Q: What does HSE06@PBE give for GaAlO3 (R3m) (+1.5% biaxial strain in the (0001) plane, other dimensions held)?
A: The calculated smallest direct gap is 3.434 eV.
Measurements on GaAlO3 (alloy, R-3c) find a band gap of 6.45 eV (film, XPS energy-loss onset).

Q: What does GW (G0W0 from PBE) give for fluorite CdF2 (#225) (at 10 GPa)?
A: The calculated smallest direct gap is 6.633 eV.
As measured, CdF2 (Fm-3m) at ambient pressure has a smallest direct gap of 8.7 eV.

Task: estimate the PBE0@PBE result for antifluorite Be2C.
Answer: calculated smallest direct gap 5.749 eV

Q: What does GW (G0W0 from PBE) give for tetragonal PtS (at 6 GPa)?
A: The calculated smallest direct gap is 1.104 eV.
In experiments on PtS (P42/mmc) at ambient pressure, the optical gap is 0.8 eV (300 K, direct).

Q: What does GLLB-SC give for rhombohedral NaTaN2 (#166) (-2.4% biaxial strain in the (11-20) plane)?
A: The calculated smallest direct gap is 3.039 eV.

Q: What does r2SCAN give for β-NaN3 (+2% uniaxial strain along [11-20]) (remark: doubtful: the cells may differ in a second way, such as a distortion that only some of them made, so their differences needn't come from the stated change)?
A: The calculated smallest direct gap is 4.965 eV.

Q: What does LDA give for 3C-GaP (+1.2% biaxial strain in the (001) plane)?
A: The calculated smallest direct gap is 1.475 eV.
As measured, unstrained GaP (F-43m) has a smallest direct gap of 2.8 eV.

Q: What does GW (G0W0 from PBEsol) give for antifluorite Li2Se (Fm-3m)?
A: The calculated smallest direct gap is 5.033 eV.

Task: estimate the r2SCAN result for c-BAs.
Answer: calculated smallest direct gap 3.439 eV
As measured, it has a smallest direct gap of 4.12 eV (298 K, ellipsometry).

Q: What does PBEsol give for tetragonal Li2CN2 (#139)?
A: The calculated smallest direct gap is 3.656 eV.

Task: estimate the PBE0 result for wurtzite AlN (#186) (at 20 GPa).
Answer: calculated smallest direct gap 7.065 eV
Measurements on AlN (wurtzite, P63mc) at ambient pressure find a band gap of 6.28 eV (300 K).

Task: estimate the PBE0 result for c-BP (+1.2% uniaxial strain along [111]).
Answer: calculated smallest direct gap 4.878 eV
In the lab, BP (F-43m) shows a smallest direct gap of 4.25 eV (film, photo- and electroreflectance).

Q: What does GW (G0W0 from PBE) give for cubic BaF2 (#225)?
A: The calculated smallest direct gap is 9.831 eV.
In the lab, it shows a smallest direct gap of 11.0 eV (far-UV reflectance).

Task: estimate the HSE06 result for tetragonal ordered Mg0.5Zn0.5Te (#115) (-3% biaxial strain in the (001) plane).
Answer: calculated smallest direct gap 2.540 eV

Q: What does GW (G0W0 from PBE) give for epsilon-FeSi (#198) (at 12 GPa) (remark: doubtful)?
A: The calculated smallest direct gap is 0.183 eV.
In the lab, FeSi (P213) at ambient pressure shows a smallest direct gap of 0.08 eV (single crystal, 4.2 K, infrared reflectivity and THz spectroscopy).

Task: estimate the HSE06@PBE result for rhombohedral WS2.
Answer: calculated smallest direct gap 2.400 eV
Measurements on it find a smallest direct gap of 2.06 eV (3R, 77 K, A exciton transition energy, exciton binding not added).

Q: What does PBEsol give for tetragonal ordered Mg0.5Hg0.5Se (#115) (on the lattice of MgCdSe2)?
A: The calculated smallest direct gap is 0.581 eV.

Q: What does SCAN give for tetragonal GaBAs2 (#115)?
A: The calculated smallest direct gap is 0.912 eV.

Q: What does HSE06@PBE give for cubic Tl3TaS4 (#217)?
A: The calculated smallest direct gap is 3.341 eV.
In the lab, it shows a band gap of 2.7 eV (optical absorption edge).

Task: estimate the PBEsol result for antifluorite Li2Te.
Answer: calculated smallest direct gap 3.130 eV

Task: estimate the r²SCAN+D4 result for halite (NaCl).
Answer: calculated smallest direct gap 6.122 eV
In experiments on it, the band gap is 8.8 eV (single crystal, approximate, from Wannier-Mott exciton series limit).

Q: What does HSE06@PBE give for wurtzite GaN (P63mc) (-3% uniaxial strain along [0001], other dimensions held)?
A: The calculated smallest direct gap is 3.400 eV.
Measurements on unstrained GaN (2H, P63mc) find a band gap of 3.39 eV (300 K).

Task: estimate the PBE0 result for cubic Tl3VSe4 (#217).
Answer: calculated smallest direct gap 3.097 eV

Q: What does rev-vdW-DF2 give for tetragonal GaAl2N3 (#139) (+2% uniaxial strain along [100])?
A: The calculated smallest direct gap is 3.107 eV.
Measurements on GaAl2N3 (alloy, P63mc) find a band gap of 4.87 eV (film, optical transmittance and reflectance).

Q: What does PBE+D3 give for 1T-SnS2?
A: The calculated smallest direct gap is 1.864 eV.
Experimentally, it has a smallest direct gap of 2.88 eV (optical measurement).

Q: What does PBEsol give for rhombohedral NaInO2 (#166)?
A: The calculated smallest direct gap is 0.911 eV.
When NaInO2 (rhombohedral delafossite, R-3m) is measured, the band gap is 3.9 eV (powder, diffuse reflectance spectroscopy).

Task: estimate the PBE0@PBE result for KF (Fm-3m) (+3% biaxial strain in the (001) plane).
Answer: calculated smallest direct gap 8.870 eV
When unstrained KF (Fm-3m) is measured, the band gap is 10.5 eV.

Task: estimate the LDA result for InBN2 (P-4m2).
Answer: calculated smallest direct gap 0.909 eV

Q: What does HSE06 give for calcite-type ScBO3 (R-3c) (at 1.5 GPa)?
A: The calculated smallest direct gap is 6.414 eV.

Q: What does r2SCAN give for cubic K2S (#225)?
A: The calculated smallest direct gap is 2.948 eV.

Task: estimate the PBE0@PBE result for rock-salt CaO.
Answer: calculated smallest direct gap 6.773 eV
As measured, it has a smallest direct gap of 6.88 eV (NaCl type, single crystal, 2 K, direct gap at X point).

Task: estimate the mBJ result for rutile SnO2 (+2.25% biaxial strain in the (001) plane).
Answer: calculated smallest direct gap 2.667 eV
In the lab, unstrained SnO2 (tetragonal, P42/mnm) shows a band gap of 3.54 eV (300 K).